Calculated properties

Q: What does r2SCAN give for orthorhombic ZnSiSb2 in Pna2_1, #33?
A: The formation energy is 0.0 eV per atom.

Q: What does PBEsol give for rhombohedral Zn3InBiSe6 in R3, #146?
A: The formation energy is -0.5 eV per atom.

Q: What does r2SCAN+rVV10 give for rhombohedral Mo3S5Se in R3, #146?
A: The formation energy is -0.8 eV per atom.

Q: What does r2SCAN give for tetragonal Zn2HgS2Te in I-4m2, #119?
A: The formation energy is -0.6 eV per atom.

Task: estimate the r2SCAN result for tetragonal ZnGaAlSe4 in I-4, #82.
Answer: formation energy -0.9 eV per atom

Q: What does HSE06 give for orthorhombic In3BiO7 in Cmcm, #63 (remark: doubtful: it includes the strain energy of another functional's geometry)?
A: The formation energy is -1.3 eV per atom.

Q: What does OFR2 give for Zr10NbW in P-1 (remark: doubtful: it includes the strain energy of another functional's geometry)?
A: The formation energy is 0.1 eV per atom.

Q: What does LDA give for rhombohedral Bi3Se4 in R-3m, #166 (remark: doubtful: it includes the strain energy of another functional's geometry)?
A: The formation energy is -0.2 eV per atom.
Experimentally, it has a formation enthalpy of -0.3028 eV/atom (powder, 298 K, EMF of concentration cells).

Task: estimate the LDA result for rhombohedral SrGe2Sb2 in R-3m, #166.
Answer: formation energy -0.3 eV per atom

Task: estimate the PBEsol result for rhombohedral PdLi6 in R-3m, #166.
Answer: formation energy -0.1 eV per atom

Q: What does PET-OMat-S (machine-learned potential) give for LaAu4Sn3 in P4/mmm?
A: The formation energy is -0.4 eV per atom.

Q: What does HSE06 give for trigonal Mg2Au2AsSb in P3m1, #156 (remark: doubtful: it includes the strain energy of another functional's geometry)?
A: The formation energy is -0.4 eV per atom.

Q: What does PBEsol give for trigonal In5GaN3Sb3 in P3m1, #156?
A: The formation energy is 0.0 eV per atom.

Q: What does PBEsol give for orthorhombic Nb6Mo5Ti in Immm, #71?
A: The formation energy is -0.1 eV per atom.

Task: estimate the LDA result for hexagonal CaMgGa4 in P6/mmm, #191 (remark: doubtful: it includes the strain energy of another functional's geometry).
Answer: formation energy -0.3 eV per atom

Task: estimate the PET-MAD-S 1.6 (machine-learned potential) result for Cs2PdCdBr6 in I4/mmm.
Answer: formation energy -1.4 eV per atom

Task: estimate the mBEEF result for monoclinic Pt10CuNi in P2/m, #10 (remark: doubtful: it includes the strain energy of another functional's geometry).
Answer: formation energy 0.0 eV per atom

Q: What does HSE06 give for orthorhombic In3S4 in Cmmm, #65 (remark: doubtful: it includes the strain energy of another functional's geometry)?
A: The formation energy is -0.6 eV per atom.

Task: estimate the r2SCAN result for rhombohedral Mg2FePtO6 in R-3, #148.
Answer: formation energy -1.8 eV per atom

Q: What does SevenNet-0 (machine-learned potential) give for tetragonal SrCaSn2O6 in P4/mmm, #123?
A: The formation energy is -2.2 eV per atom.

Q: What does PBE+U give for monoclinic Cs2Fe3ZrF12 in C2/m, #12?
A: The formation energy is -3.1 eV per atom.

Task: estimate the WC result for CdZn3S3Se in R3m (remark: doubtful: it includes the strain energy of another functional's geometry).
Answer: formation energy -0.6 eV per atom

Task: estimate the LDA result for cubic Ru6CoAu in Pm-3, #200 (remark: doubtful: it includes the strain energy of another functional's geometry).
Answer: formation energy 0.6 eV per atom

Q: What does r2SCAN give for Mg3YTe4 in Cmmm?
A: The formation energy is -1.1 eV per atom.